Simulation summary

RbDyO2 (R-3m) by PBE (remark: 4f levels left out) -> calculated least direct gap 3.66 eV
LiScCl2 (P6_3/mmc) by r2SCAN -> shear modulus 38.4 GPa, Young's modulus 92 GPa
CsNaHfF6 (R3) by HSE06 -> formation energy -3.52 eV per atom
Tl3Mo2F9 (R3m) by r²SCAN+U -> formation energy -2.40 eV per atom
Ba2BeO3 (Cmcm) by r2SCAN -> density 5.75 g/cm³, cohesive energy 5.52 eV/atom
Ag2Mg2TeO6 (C2/m) by DD-r²SCANH with spin-orbit coupling -> calculated band gap 3.81 eV
KFeCl4 (P2_1/m) by r²SCAN+U+rVV10 -> magnetic moment 0.00 μB per atom
CaV2O4S (P-1) by r2SCAN -> density 3.63 g/cm³, cohesive energy 5.76 eV/atom
Ta3Nb2Si2B (Fmmm) by PBE -> volume 15.2 Å³ per atom
TmNiB2 (Pnma) by PBE -> shear modulus 96 GPa, Young's modulus 239 GPa
W2Re3B2 (C2/c) by r2SCAN -> volume 12.4 Å³ per atom
alpha-NaFeO2 by r²SCAN+U -> magnetic moment 0.00 μB per atom; vs expt.: saturation moment per atom = 1.25 μB (in a saturating field, pulsed-field magnetization to 25 T)
TlAgSe (P-62m) by HSE06 -> calculated band gap 0.00 eV
Li4CuHgO4 (Pmm2) by r2SCAN -> density 5.24 g/cm³, energy above competing phases 121 meV/atom, cohesive energy 3.60 eV/atom
YFe4Ge2 (Pnnm), double counting: fixed, kelvin: 600 by PBEsol+DMFT at 600 K with a fixed double counting, paramagnetic -> paramagnet's gap by DMFT 0.0 eV, mass enhancement by DMFT 3.6, electronic heat capacity coefficient γ by DMFT, per formula unit 128.7 mJ/(mol K²), paramagnet's largest lasting local moment along one axis by DMFT 1.7 μB, largest instantaneous local moment along one axis by DMFT 2.30 μB
BaMnF4 (Cmc2_1) by r²SCAN+rVV10 -> volume 15.5 Å³ per atom; vs expt.: volume = 15.93 Å³/atom (245 K, diffraction)
WNiIr (Imm2), (110)-oriented surface, treated as non-magnetic by r2SCAN -> work function 5.16 eV
RbMnCrF6 (F-43m) by r²SCAN+U -> formation energy -3.05 eV per atom
Sc3BBi (Pm-3m) by PBE -> volume 20.6 Å³ per atom
Ca3B2O4F4 (C2) by r²SCAN+rVV10 -> formation energy -3.54 eV per atom
Co4Mn5S8Cl2 (Pmm2) by r²SCAN+rVV10 -> density 3.60 g/cm³, energy above competing phases 37 meV/atom, cohesive energy 4.29 eV/atom
B2SeS2 (Cm) by r²SCAN+rVV10 -> formation energy -0.37 eV per atom
EuSi(PO4)2 (P-3) by r2SCAN (remark: the magnetic order is undecided) -> magnetic moment 0.58 μB per atom
LuPt3B (Pm-3m) by PBE -> density 16.02 g/cm³, energy above competing phases 171 meV/atom, cohesive energy 6.13 eV/atom, states at Fermi level 0.45 per eV per atom
PbHgF3 (C2/m) by HSE06 -> formation energy -1.90 eV per atom
CmBO3 (Pnma) by r²SCAN+rVV10 -> largest atomic moment 6.46 μB, magnetisation 0.00 T, lead of parallel spins over the best other order -6 meV per magnetic atom
NaGaTe2 (I4/mcm) by r2SCAN -> volume 29.1 Å³ per atom
KBaBi (F-43m) by PBE -> volume 49.6 Å³ per atom
P3N3Br10 (Cm) by r²SCAN+rVV10 -> volume 30.4 Å³ per atom
HgHf(BO3)2 (R-3) by DD-r²SCANH with spin-orbit coupling -> calculated band gap 5.15 eV
Pd3Ag2HgTe2 (Pmma) by r²SCAN+rVV10 -> formation energy -0.23 eV per atom
Gd2NiPd3Sn2 (Pn-3m) by r2SCAN -> density 10.14 g/cm³, energy above competing phases 86 meV/atom, cohesive energy 4.64 eV/atom, states at Fermi level 0.57 per eV per atom